Computed values

DFT-HSE06 run on chalcopyrite CuAlTe₂, biaxially strained by -1.5% in the (001) plane finished: calculated smallest valence-to-conduction band gap at the same k-point = 2.269 eV, hole effective mass mh* harmonically averaged over directions = 0.284 m_0, E_strain = 2.663 meV per atom, mean in-plane stress (negative in compression) = -1.069 GPa; vs lab value: unstrained CuAlTe2 (I-42d): band gap = 2.06 eV (approximate)
MS-PBEl run on tetragonal Zr₂RuPt₃Si₄ [P-4m2, #115] finished: density of states N(E) averaged over approximately EF ± 0.2 eV = 0.337 states/eV per atom
TASK run on KLaNbTiO6 [F-43m] finished: density of states N(E) averaged over approximately EF ± 0.2 eV = 0.218 states/eV per atom
HSE06+D3 run on monoclinic AsS₂ [C2/m, #12] finished: crystal density = 3.699 g/cc, ⟨dNN⟩ = 2.155 Å, lattice constant a = 13.23 Å, unit-cell edge length b = 3.681 Å, cell length c = 5.373 Å, conventional-cell β = 107.5 deg
DFT-PBEsol run on AcMnTeO6 [P-31c] finished: mean atomic volume = 14.0 Å³ per atom
CAM-B3LYP run on GeCO4 [I-4] finished: calculated energy gap = 10.13 eV
DFT-PBEsol run on tetragonal YSi₂ finished: compression modulus = 94 GPa
DFT-PBEsol run on monoclinic Zr₃PdSi₃ [C2/m, #12], biaxially strained by +1.5% in the (001) plane finished: mean atomic volume = 17.3 Å³ per atom
rMS-RPBEl run on cubic UPd₄Al [F-43m, #216] (remark: doubtful: a missing or small moment may come from starting with too little spin, or none) finished: density of states N(E) averaged over approximately EF ± 0.2 eV = 2.695 states/eV per atom
TM run on inverse Heusler Mn₂CoGe [F-43m, #216] (remark: doubtful) finished: net magnetic moment μ = 0.75 Bohr magnetons per atom; vs lab value: saturation moment per atom = 0.7475 μB (polycrystal, 5 K, SQUID)
DFT-PBEsol run on tetragonal NbIrGa₅ [P4/mmm, #123], at 15 GPa finished: calculated energy gap = 0.00 eV
HSE06+D3 run on LaFBr2 [P63/mmc], on the lattice of LaFI2 finished: ⟨dNN⟩ = 2.808 Å, mean Br-site bond distance (CN = 6) = 3.142 Å